First-principles data

Crystal; Symmetry; System; Method; Remark; Result; experiment
ordered WS₁.₅Se₀.₅; -; nanosheet, +1.5% uniaxial strain along a shortest lattice vector; GGA-PBEsol; -; "strain energy Es 2.695 meV/atom; uniaxial membrane stress (negative in compression) 2.006 N/m"; -
Ba2SnGeS4; -; sheet; HSE06@PBE; doubtful; valence band maximum below the vacuum level 2.87 eV; -
NbW7; Im-3m; -; GGA-PBE; -; N(E) within ~0.2 eV of EF 0.440 states/eV per atom; -
Au₂MgPbSn₂; R3m; -; r²SCAN; -; calculated energy gap 0.00 eV; -
zinc-blende GaN; F-43m; +1% biaxial strain in the (110) plane; r²SCAN+D4; -; me* 0.17 mₑ; unstrained GaN (zincblende, F-43m): electron mass 0.15 m_e
MoSe₃SnTe; P3m1; -; MACE-MPA-0 (machine-learned potential); doubtful: it includes the strain energy of another functional's geometry; formation energy per atom -0.26 eV per atom; -
Cr₆O₁₆Sr₄W; C2; -; r²SCAN; -; maximum spin magnetic moment on a single atom 2.790 μB; -
BSc₃Tl; Pm3̄m; -; LDA; -; "Poisson's ratio (Hill) 0.224; aggregate compressional wave velocity VP 5.201 km/s; vt (polycrystal) 3.101 km/s; Debye temperature from elastic constants 381.6 K"; -
hexagonal close-packed Ti; -; +1.5% biaxial strain in the (0001) plane, other dimensions held; GGA-PBE; -; calculated energy gap 0.00 eV; unstrained Ti (P63/mmc): band gap 0 eV (a metal, no gap)
InCuO; P-42m; -; GGA-PBE; -; N(E) within ~0.4 eV of EF 0.396 states/eV per atom; -
cubic O₃SrTi; -; -2% biaxial strain in the (001) plane; r²SCAN; -; average volume per atom 11.7 A^3/atom; unstrained O3SrTi (Pm-3m): volume 11.91 Å³/atom (diffraction)
C₄HfNbTa₂; R3m; on the lattice of HfTa2VC4; rVV10; -; N(E) within ~0.2 eV of EF 0.277 states/eV per atom; -
ordered CdS₀.₅Te₀.₅; P3m1; +0.5% uniaxial strain along [11-20]; GGA-PBEsol; -; "strain energy Es 0.045 meV/atom; uniaxial stress (+ tensile, − compressive) 0.146 GPa"; -
CN₃V₄; P3m1; at 1.5 GPa; r²SCAN; -; volumetric strain -0.668 %; -
Li2TaSbO6; C2/m; -; LDA; without LO-TO splitting; top zone-centre optical mode 785 cm^-1; -
ordered PbSe₀.₅Te₀.₅; P4/mmm; +0.75% uniaxial strain along [110]; GFN1-xTB (tight binding); without LO-TO splitting; top zone-centre optical mode 92 cm^-1; -